DFT results

| Formula | Space group | Method | Remark | Result | expt. |
|---|---|---|---|---|---|
| cesium sulfide (Cs₂S) | Fm3̄m | G0W0 with spin-orbit coupling | - | calculated bandgap 3.60 eV | - |
| CaTiN₂ | Pmmn | r2SCAN+rVV10 | - | calculated Kane parameter E_p for the transition across the lowest direct bandgap 0.81 eV | - |
| β-tin tungstate | - | HSE06 hybrid DFT | - | calculated minimum vertical gap between the valence and conduction bands 4.74 eV | band gap = 2.6 eV (β, cubic) |
| CaVO₂N | P4mm | r2SCAN meta-GGA | - | V/N 12.0 Å^3/atom | - |
| lithium hydroxide (LiOH) | P4/nmm | r2SCAN meta-GGA | - | electron DOS mass 0.68 m₀; electron effective mass in the lightest direction 0.68 m₀; electron effective mass in the heaviest direction 0.70 m₀; interband spacing to the next-higher band at the electron band edge 2.44 eV; hole DOS mass 5.50 m₀; minimum eigenvalue of the hole effective-mass tensor 3.20 m₀ | - |
| germanium dichloride (GeCl₂) | P4₁2₁2 | HSE06 hybrid DFT | - | calculated minimum vertical gap between the valence and conduction bands 3.23 eV | - |
| Li₅Al₃Si₂P₂ | P4̄m2 | a calculation of effective masses (r2SCAN on HSE06's structure, without spin-orbit coupling) | - | minimum eigenvalue of the hole effective-mass tensor 0.29 m₀; highest hole effective mass in any crystal direction 0.61 m₀; VB1–VB2 splitting at the VBM 0.00 eV; minimum energy separation to the next conduction band for states near the CBM 0.00 eV; minimum splitting between the top two valence bands near the VBM 0.00 eV; energy of the lowest opposite-spin conduction state above the conduction band minimum 0.00 eV | - |
| K₃Ni₂P₂ | C2/m | r2SCAN+rVV10 | - | mass per unit volume 3.01 g cm⁻³; decomposition energy ΔE_d (compound minus competing phases) 6 meV/atom; E_coh per atom 3.26 eV atom⁻¹; DOS at E_F 0.26 per eV per atom | - |
| ScRhSi | Pnma | r2SCAN+rVV10 | - | width of the hyperbolic energy window 0.00 eV; C*_ab 5; L* value 75; a* (CIE 1976 L*a*b*) -4; CIELAB b* 3; lowest plasma energy ħω_p over all polarisations 2.16 eV | - |
| Li₂ZrIn | Fm3̄m | r2SCAN meta-GGA | - | V/N 17.4 Å^3/atom | - |
| ZrSb | Cmcm | r2SCAN meta-GGA | the magnetic order is undecided | largest atom-resolved magnetic moment 0.08 Bohr magnetons; μ_0M 0.03 T; absolute DOS spin polarization at E_F 28 %; ferromagnetic stabilization energy relative to the lowest competing magnetic order 1 meV per magnetic atom | - |
| CuPt-ordered In₀.₅Ga₀.₅As | R3m | r2SCAN+rVV10 | - | magnetization M 0.00 μ_B/atom | - |
| ordered Hf₀.₅Ti₀.₅Si₂ | Amm2 | r2SCAN meta-GGA | - | formation enthalpy -0.55 eV atom⁻¹ | - |
| SrZrN2 | R-3m | r2SCAN meta-GGA | - | electron DOS mass 0.79 m₀; electron effective mass in the lightest direction 0.28 m₀; electron effective mass in the heaviest direction 0.30 m₀; interband spacing to the next-higher band at the electron band edge 4.46 eV; hole DOS mass 0.96 m₀; minimum eigenvalue of the hole effective-mass tensor 0.44 m₀ | - |
| CsCl-type RuGa | - | r2SCAN meta-GGA | - | width of the transparency window above the lowest plasmon 0.00 eV; width of the hyperbolic energy window 0.00 eV; C*_ab 17; L* value 63; a* (CIE 1976 L*a*b*) -3; CIELAB b* -16 | - |
| ordered Ba₀.₅Sr₀.₅Tl₃ | P4/mmm | r2SCAN meta-GGA | - | flat-surface solar absorptance 18 %; −Re(ε)/Im(ε) at a wavelength of 633 nm 2.16; reflectance (633 nm) 83 %; visible light transmission (VLT) at 10 nm film thickness 41 %; polarization-dependent reflectance difference (633 nm) 0 points | - |
| Li₆TiSi₂O₉ | Cmc2₁ | r2SCAN meta-GGA | - | mass per unit volume 2.63 g cm⁻³; decomposition energy ΔE_d (compound minus competing phases) 30 meV/atom; E_coh per atom 5.47 eV atom⁻¹ | - |
| CsCdIn₆ | R3̄m | r2SCAN meta-GGA | - | calculated bandgap 0.00 eV | - |
| Ba₂IrPtBr | P6̄m2 | DFT-LDA | - | mass per unit volume 8.55 g cm⁻³; DOS at E_F 0.33 per eV per atom | - |
| LaLu₅Ru₂Rh₂ | Cm | r2SCAN meta-GGA | - | magnetization M 0.00 μ_B/atom | - |
| YAgSe₂ | P4̄2₁m | r2SCAN+rVV10 | - | mass per unit volume 6.09 g cm⁻³; E_coh per atom 4.66 eV atom⁻¹ | YAgSe2 (orthorhombic, AgErSe2 type, P212121): density = 5.79 g/cm³ (X-ray density) |
| phosphorus oxynitride (PON) | P1 | r2SCAN meta-GGA | - | V/N 12.5 Å^3/atom | - |
| LiPd₂Pb | Fm3̄m | PBEsol, harmonic | - | lowest non-acoustic phonon frequency at Γ using the PBEsol functional (negative values denote imaginary modes) 104 cm-1; PBEsol wavenumber of the highest mode at q = 0 with no LO-TO correction 324 cm-1; PBEsol frequency of the softest cell-doubling mode (negative values denote imaginary modes) 19 cm-1; largest imaginary phonon frequency from PBEsol (shown as negative, 0 if none) -24 cm-1; highest phonon frequency calculated with PBEsol 325 cm-1 | - |
| W₂O₅Cl₂ | Fmm2 | an independent-particle absorption spectrum (r2SCAN+D4, shifted to HSE06's gap) | - | ion-clamped dielectric constant within the independent-particle approximation (IPA) 4.74; reciprocal dispersive power 12.2; variation of the optical absorption onset with polarisation 0.19 eV; α(350 nm) 5.57 per μm; calculated absorption onset offset E_onset − E_g 0.18 eV | - |
| Zr(SCN)₂S | P1̄ | r2SCAN+rVV10 | - | minimum optical vibrational frequency 42 cm-1; maximum zone-center phonon frequency with LO-TO splitting 2144 cm-1; total bandwidth of hyperbolic dispersion 433 cm-1; ω_min of the polar optical modes 51 cm-1 | - |
| Y₂Be₃Si₆O₁₈ | P6/mcc | r2SCAN meta-GGA | without LO-TO splitting | highest optical phonon frequency at Γ 1189 cm-1 | - |
| V₃Sn | Pm3̄n | r2SCAN meta-GGA | - | Fermi velocity v_F 1.09 10⁵ m/s | - |
| RuOsGe₃ | Pbcn | HSE06 hybrid DFT | - | calculated minimum vertical gap between the valence and conduction bands 1.16 eV; calculated band gap including spin-orbit coupling 1.10 eV | - |
| SrAu₂O₄ | I4₁/a | r2SCAN meta-GGA | - | V/N 14.0 Å^3/atom | volume = 13.88 Å³/atom (diffraction) |
| Zn₂VN₃ | Cmc2₁ | DFT-LDA | - | magnetization M 0.00 μ_B/atom | - |
| zinc hydroxide (Zn(OH)₂) | P2₁ | rev-vdW-DF2 | - | magnetization M 0.00 μ_B/atom | - |
| sodium lanthanum oxide (NaLaO₂) | I4₁/amd | r2SCAN meta-GGA | - | mass per unit volume 4.90 g cm⁻³; decomposition energy ΔE_d (compound minus competing phases) -68 meV/atom; E_coh per atom 5.56 eV atom⁻¹ | - |